First-principles data

We ran PBEsol on cubic BiFeO₃ and found that its formation energy is -1.18 eV/atom.
When ordered Al₀.₁₂₅Ga₀.₈₇₅P₀.₁₂₅As₀.₈₇₅ (Cm, #8) is calculated with PBE, the formation energy is -0.36 eV/atom.
When Ga₂BN₃ (R3, #146) is calculated with AM05 (remark: doubtful: it includes the strain energy of another functional's geometry), the formation energy is -0.50 eV/atom.
We ran PBEsol on ScLuO₃ (R3̄c, #167) (remark: doubtful: it includes the strain energy of another functional's geometry) and found that its formation energy is -3.39 eV/atom.
When Nb₃AsP₂ (Cm, #8) (25% unlike-species pairs, Cm ordering) is calculated with PET-MAD-S 1.6 (machine-learned potential), the formation energy is -1.00 eV/atom.
We ran PBE on Ga2Al3BN6 (P3m1) and found that its formation energy is -0.87 eV/atom.
In experiments on YTaO4 (M' monoclinic, P2/c), the formation enthalpy is -2067 kJ/mol, or -3.571 eV/atom (powder, 298 K, oxide melt solution calorimetry with literature oxide enthalpies). We ran PBEsol on YTaO₄ (P2₁/c, #14) and found that its formation energy is -3.26 eV/atom.
When Pb₂TiRuO₆ (P4/mmm, #123) is calculated with PBEsol (remark: doubtful: it includes the strain energy of another functional's geometry), the formation energy is -1.73 eV/atom.
We ran r2SCAN+rVV10 on Cd₂AsBr (P3m1, #156) and found that its formation energy is -0.45 eV/atom.
We ran PET-OMAD-S (machine-learned potential) on ScYN2 (C2/m) and found that its formation energy is -1.93 eV/atom.
When FeCo₃Se₈ (R3̄, #148) is calculated with PET-OMat-S (machine-learned potential), the formation energy is -0.30 eV/atom.
We ran PBE on TaBaSe₂ (P6̄m2, #187) (remark: doubtful: it includes the strain energy of another functional's geometry) and found that its formation energy is -0.65 eV/atom.
When ScZrCo₄ (F4̄3m, #216) is calculated with PBE (remark: doubtful: it includes the strain energy of another functional's geometry), the formation energy is -0.32 eV/atom.
When GeTi₃O₈ (Pmmm, #47) is calculated with SevenNet-0 (machine-learned potential), the formation energy is -2.70 eV/atom.
When Hg2Zn2S3Se (P3m1) is calculated with PBEsol, the formation energy is -0.45 eV/atom.
We ran PBE on Fe₅Pt₃Ni₂ (P2/m, #10) (remark: doubtful: it includes the strain energy of another functional's geometry) and found that its formation energy is -0.10 eV/atom.
We ran LDA on ScInO₃ (Cm, #8) and found that its formation energy is -2.78 eV/atom.
We ran PBE on BaIrO3 (Pm-3m) and found that its formation energy is -1.46 eV/atom.
When ScYO₃ (C2/m, #12) is calculated with SevenNet-0+D3(BJ) (machine-learned potential), the formation energy is -3.57 eV/atom.
In the lab, HfSiO4 (I41/amd) shows a formation enthalpy of -2050 kJ/mol (powder, 298 K, drop solution calorimetry). We ran LDA on HfSiO₄ (I4̄m2, #119) (remark: doubtful: it includes the strain energy of another functional's geometry) and found that its formation energy is -3.44 eV/atom.
When SnVS4 (P-6m2) is calculated with PET-OMat-S (machine-learned potential) (remark: doubtful: it includes the strain energy of another functional's geometry), the formation energy is -0.36 eV/atom.
In experiments on Cr3Si (Pm-3n), the formation enthalpy is -30 kcal/mol (298 K). When Cr3Si (Pm-3n) is calculated with PBEsol, the formation energy is -0.40 eV/atom.
When Ba₃Ru₂O₇ (I4/mmm, #139) is calculated with optB88-vdW (remark: doubtful: it includes the strain energy of another functional's geometry), the formation energy is -2.24 eV/atom.
We ran PBEsol on Y3Si2I (P-3m1) and found that its formation energy is -0.91 eV/atom.